Calculated properties

Ca3AsBrCl2 [P4/mmm] was studied in r2SCAN, where its density ρ equals 2.935 g/cc, its average nearest-neighbor distance ⟨d<sub>NN</sub>⟩ equals 2.870 angstrom, its lattice constant a equals 5.848 angstrom, its c-axis length equals 5.723 angstrom and its average distance from the As site to its 6 nearest neighbors equals 2.903 angstrom.
Hf2V3Mn [R-3m] was studied in r2SCAN, where its density ρ equals 10.07 g/cc, its average nearest-neighbor distance ⟨d<sub>NN</sub>⟩ equals 2.603 angstrom, its lattice constant a equals 5.238 angstrom, its c-axis length equals 11.75 angstrom and its average distance from the V site to its 6 nearest neighbors equals 2.571 angstrom.
Within r2SCAN, AlPO<sub>4</sub> [I-4, no. 82] is found to have a density ρ of 2.186 g/cc, an average nearest-neighbor distance ⟨d<sub>NN</sub>⟩ of 1.559 angstrom, a lattice constant a of 5.008 angstrom, a c-axis length of 7.386 angstrom and an average distance from the O site to its 2 nearest neighbors of 1.630 angstrom. Measurements on it find a = 4.85, c = 6.6 Å (diffraction). Measurements on AlPO4 (phase not stated) find a density of 2.56 g/cm³ (specific gravity).
Cd2YSbO6 [R3] was studied in r2SCAN, where its density ρ equals 6.703 g/cc, its average nearest-neighbor distance ⟨d<sub>NN</sub>⟩ equals 2.062 angstrom, its lattice constant a equals 5.599 angstrom, its c-axis length equals 14.55 angstrom and its average distance from the Sb site to its 6 nearest neighbors equals 1.997 angstrom.
Sc2Pd2HgAu [Amm2] was studied in r2SCAN, where its density ρ equals 10.78 g/cc, its average nearest-neighbor distance ⟨d<sub>NN</sub>⟩ equals 2.815 angstrom, its lattice constant a equals 4.933 angstrom, its lattice parameter b equals 4.937 angstrom, its c-axis length equals 8.858 angstrom and its average distance from the Hg site to its 10 nearest neighbors equals 2.906 angstrom.
Within PBEsol, ReAlSn [I4mm] is found to have a density ρ of 11.33 g/cc, an average nearest-neighbor distance ⟨d<sub>NN</sub>⟩ of 2.709 angstrom, a lattice constant a of 3.362 angstrom, a c-axis length of 8.613 angstrom and an average distance from the Sn site to its 10 nearest neighbors of 2.815 angstrom.
Ti<sub>2</sub>GaB<sub>3</sub> [Imm2, no. 44] was studied in r2SCAN, where its density ρ equals 5.267 g/cc, its average nearest-neighbor distance ⟨d<sub>NN</sub>⟩ equals 2.001 angstrom, its lattice constant a equals 3.203 angstrom, its lattice parameter b equals 6.747 angstrom, its c-axis length equals 5.773 angstrom and its average distance between B and its 3 nearest neighbours equals 1.850 angstrom.
Within r2SCAN, L12 PtNi<sub>3</sub> [Pm-3m, no. 221] ((001) biaxial strain, ε = +1%) is found to have a density ρ of 12.85 g/cc, an average nearest-neighbor distance ⟨d<sub>NN</sub>⟩ of 2.561 angstrom, a shortest Pt–neighbor distance in the first coordination shell of 2.561 angstrom, a maximum first-shell Pt–neighbour separation r<sub>max</sub> of 2.587 angstrom and a lattice strain perpendicular to the (001) planes of -1.088 %.
CsLi2F3 [I4/mmm] was studied in PBEsol, where its density ρ equals 4.254 g/cc, its average nearest-neighbor distance ⟨d<sub>NN</sub>⟩ equals 2.122 angstrom, its lattice constant a equals 3.984 angstrom, its c-axis length equals 10.02 angstrom and its average distance from the Cs site to its 8 nearest neighbors equals 2.981 angstrom.
Within r2SCAN, tetragonal BaMoO<sub>4</sub> is found to have a density ρ of 4.913 g/cc, an average nearest-neighbor distance ⟨d<sub>NN</sub>⟩ of 1.937 angstrom, a lattice constant a of 5.619 angstrom, a c-axis length of 12.73 angstrom and an average distance between Ba and its 8 nearest neighbours of 2.766 angstrom. Measurements on it find a density of 4.87 g/cm³ (scheelite, X-ray density, X-ray diffraction) and a = 5.585, c = 12.829 Å (298 K, diffraction).
Within r²SCAN+D3(BJ), ZrSe2 [R-3m] is found to have a density ρ of 5.332 g/cc, an average nearest-neighbor distance ⟨d<sub>NN</sub>⟩ of 2.689 angstrom, a lattice constant a of 3.787 angstrom, a c-axis length of 37.50 angstrom and an average distance from the Se site to its 3 nearest neighbors of 2.689 angstrom. Experimentally, ZrSe2 (P-3m1) has a density of 5.47 g/cm³.
Within r2SCAN, Ta<sub>2</sub>GeSi<sub>3</sub> [Amm2, no. 38] is found to have a density ρ of 9.635 g/cc, an average nearest-neighbor distance ⟨d<sub>NN</sub>⟩ of 2.693 angstrom, a lattice constant a of 4.664 angstrom, a lattice parameter b of 4.665 angstrom, a c-axis length of 8.218 angstrom and an average distance from the Ta site to its 10 nearest neighbors of 2.712 angstrom.
Within r2SCAN, IrAu<sub>3</sub> [I4/mmm, no. 139] is found to have a density ρ of 19.56 g/cc, an average nearest-neighbor distance ⟨d<sub>NN</sub>⟩ of 2.838 angstrom, a lattice constant a of 4.134 angstrom, a c-axis length of 7.780 angstrom and an average distance from the Au site to its 12 nearest neighbors of 2.866 angstrom.
Within r2SCAN, HfTa<sub>3</sub>CN<sub>3</sub> [P3m1, no. 156] is found to have a density ρ of 14.72 g/cc, an average nearest-neighbor distance ⟨d<sub>NN</sub>⟩ of 2.206 angstrom, a lattice constant a of 3.030 angstrom, a c-axis length of 11.01 angstrom and an average distance from the Ta site to its 6 nearest neighbors of 2.219 angstrom.
Within r2SCAN, CaLaIrGa [Amm2, no. 38] is found to have a density ρ of 7.357 g/cc, an average nearest-neighbor distance ⟨d<sub>NN</sub>⟩ of 2.811 angstrom, a lattice constant a of 4.010 angstrom, a lattice parameter b of 4.248 angstrom, a c-axis length of 11.68 angstrom and an average distance from the Ga site to its 2 nearest neighbors of 2.578 angstrom.
Within HSE06, Li3AgCl4 [R3m] is found to have a density ρ of 2.522 g/cc, an average nearest-neighbor distance ⟨d<sub>NN</sub>⟩ of 2.390 angstrom, a lattice constant a of 3.953 angstrom, a c-axis length of 39.49 angstrom and an average distance from the Ag site to its 4 nearest neighbors of 2.587 angstrom.
Within PBEsol, Ba<sub>2</sub>Bi<sub>2</sub>O<sub>5</sub> [Ima2, no. 46] is found to have a density ρ of 7.471 g/cc, an average nearest-neighbor distance ⟨d<sub>NN</sub>⟩ of 2.265 angstrom, a lattice constant a of 16.15 angstrom, a lattice parameter b of 6.478 angstrom, a c-axis length of 6.567 angstrom and an avg. 1NN shell distance (Bi site) of 2.340 angstrom.
Within PBEsol, Pb<sub>4</sub>Cu<sub>2</sub>SeTe<sub>5</sub> [P3m1, no. 156] is found to have a density ρ of 8.496 g/cc, an average nearest-neighbor distance ⟨d<sub>NN</sub>⟩ of 2.941 angstrom, a lattice constant a of 4.234 angstrom, a c-axis length of 21.06 angstrom and an average distance from the Cu site to its 6 nearest neighbors of 2.772 angstrom.
CdTe [Cm, no. 8] was studied in HSE06, where its density ρ equals 5.636 g/cc, its average nearest-neighbor distance ⟨d<sub>NN</sub>⟩ equals 2.841 angstrom and its average distance between Te and its 4 nearest neighbours equals 2.842 angstrom. Experimentally, CdTe (F-43m) has a density of 5.85 g/cm³ (polycrystal, hot-pressed).
NbVMn<sub>2</sub> [Fm-3m, no. 225] was studied in r2SCAN (remark: doubtful: a missing or small moment may come from starting with too little spin, or none), where its density ρ equals 8.138 g/cc, its average nearest-neighbor distance ⟨d<sub>NN</sub>⟩ equals 2.562 angstrom, its lattice constant a equals 5.916 angstrom and its average distance from the Mn site to its 8 nearest neighbors equals 2.562 angstrom.
Within PBEsol, Sc<sub>2</sub>HfN [Immm, no. 71] is found to have a density ρ of 6.683 g/cc, an average nearest-neighbor distance ⟨d<sub>NN</sub>⟩ of 2.200 angstrom, a lattice constant a of 3.247 angstrom, a lattice parameter b of 4.364 angstrom, a c-axis length of 9.903 angstrom and an average distance from the Hf site to its 2 nearest neighbors of 2.182 angstrom.
VCoSi [F-43m] (+0.8% biaxial strain in the (001) plane) was studied in r2SCAN, where its density ρ equals 5.822 g/cc, its average nearest-neighbor distance ⟨d<sub>NN</sub>⟩ equals 2.338 angstrom, its shortest Co–neighbor distance in the first coordination shell equals 2.338 angstrom, its maximum first-shell Co–neighbour separation r<sub>max</sub> equals 2.338 angstrom and its lattice strain perpendicular to the (001) planes equals -0.600 %.
YCuZn [Cmcm, no. 63] was studied in r2SCAN, where its density ρ equals 6.543 g/cc, its average nearest-neighbor distance ⟨d<sub>NN</sub>⟩ equals 2.698 angstrom, its lattice constant a equals 4.235 angstrom, its lattice parameter b equals 9.953 angstrom, its c-axis length equals 5.247 angstrom and its average distance from the Cu site to its 11 nearest neighbors equals 2.848 angstrom.
V2CuS4 [Imm2] (at 10 GPa) was studied in r2SCAN, where its density ρ equals 4.652 g/cc, its average nearest-neighbor distance ⟨d<sub>NN</sub>⟩ equals 2.295 angstrom, its shortest S–neighbor distance in the first coordination shell equals 2.287 angstrom, its maximum first-shell S–neighbour separation r<sub>max</sub> equals 2.339 angstrom and its relative volume change equals -17.63 %. When V2CuS4 (spinel, Fd-3m) at ambient pressure is measured, the density is 4.12 g/cm³ (X-ray density).
InSnSb2 [Cmmm] was studied in PBEsol, where its density ρ equals 7.089 g/cc, its average nearest-neighbor distance ⟨d<sub>NN</sub>⟩ equals 3.006 angstrom, its lattice constant a equals 6.012 angstrom, its lattice parameter b equals 8.592 angstrom, its c-axis length equals 4.326 angstrom and its average distance from the In site to its 6 nearest neighbors equals 3.032 angstrom.
Pb<sub>2</sub>VO<sub>4</sub> [I4/mmm, no. 139] was studied in r2SCAN, where its density ρ equals 9.287 g/cc, its average nearest-neighbor distance ⟨d<sub>NN</sub>⟩ equals 2.122 angstrom, its lattice constant a equals 3.799 angstrom, its c-axis length equals 13.11 angstrom and its average distance from the Pb site to its 9 nearest neighbors equals 2.698 angstrom.
CaLaZn<sub>4</sub> [Imm2, no. 44] was studied in r2SCAN, where its density ρ equals 5.657 g/cc, its average nearest-neighbor distance ⟨d<sub>NN</sub>⟩ equals 2.794 angstrom, its lattice constant a equals 4.597 angstrom, its lattice parameter b equals 7.464 angstrom, its c-axis length equals 7.537 angstrom and its average distance from the Zn site to its 10 nearest neighbors equals 3.015 angstrom.
Within HSE06, RbKZn2Sb2 [P-3m1] is found to have a density ρ of 4.181 g/cc, an average nearest-neighbor distance ⟨d<sub>NN</sub>⟩ of 3.022 angstrom, a lattice constant a of 4.559 angstrom and an average distance from the Sb site to its 3 nearest neighbors of 2.633 angstrom.
Within r2SCAN, AuZnIn<sub>2</sub> [P6<sub>3</sub>/mmc, no. 194] is found to have a density ρ of 9.137 g/cc, an average nearest-neighbor distance ⟨d<sub>NN</sub>⟩ of 2.807 angstrom, a lattice constant a of 4.416 angstrom and an average distance from the Au site to its 11 nearest neighbors of 3.020 angstrom.
CuZn<sub>2</sub>Si [Pmm2, no. 25] was studied in r2SCAN, where its density ρ equals 6.764 g/cc, its average nearest-neighbor distance ⟨d<sub>NN</sub>⟩ equals 2.590 angstrom, its lattice constant a equals 2.595 angstrom, its lattice parameter b equals 4.283 angstrom, its c-axis length equals 4.912 angstrom and its average distance from the Si site to its 12 nearest neighbors equals 2.683 angstrom.
In<sub>2</sub>GaAl<sub>2</sub>N<sub>5</sub> [I-4m2, no. 119] was studied in r2SCAN, where its density ρ equals 5.621 g/cc, its average nearest-neighbor distance ⟨d<sub>NN</sub>⟩ equals 1.974 angstrom, its lattice constant a equals 3.273 angstrom, its c-axis length equals 23.34 angstrom and its average distance from the N site to its 4 nearest neighbors equals 2.015 angstrom.
Within r²SCAN+rVV10, CuIn<sub>2</sub>Cl<sub>4</sub> [C2/m, no. 12] is found to have a density ρ of 4.318 g/cc, an average nearest-neighbor distance ⟨d<sub>NN</sub>⟩ of 2.487 angstrom, a lattice constant a of 11.88 angstrom, a lattice parameter b of 4.466 angstrom, a c-axis length of 8.206 angstrom and a lattice parameter β (conventional cell) of 129.8 °.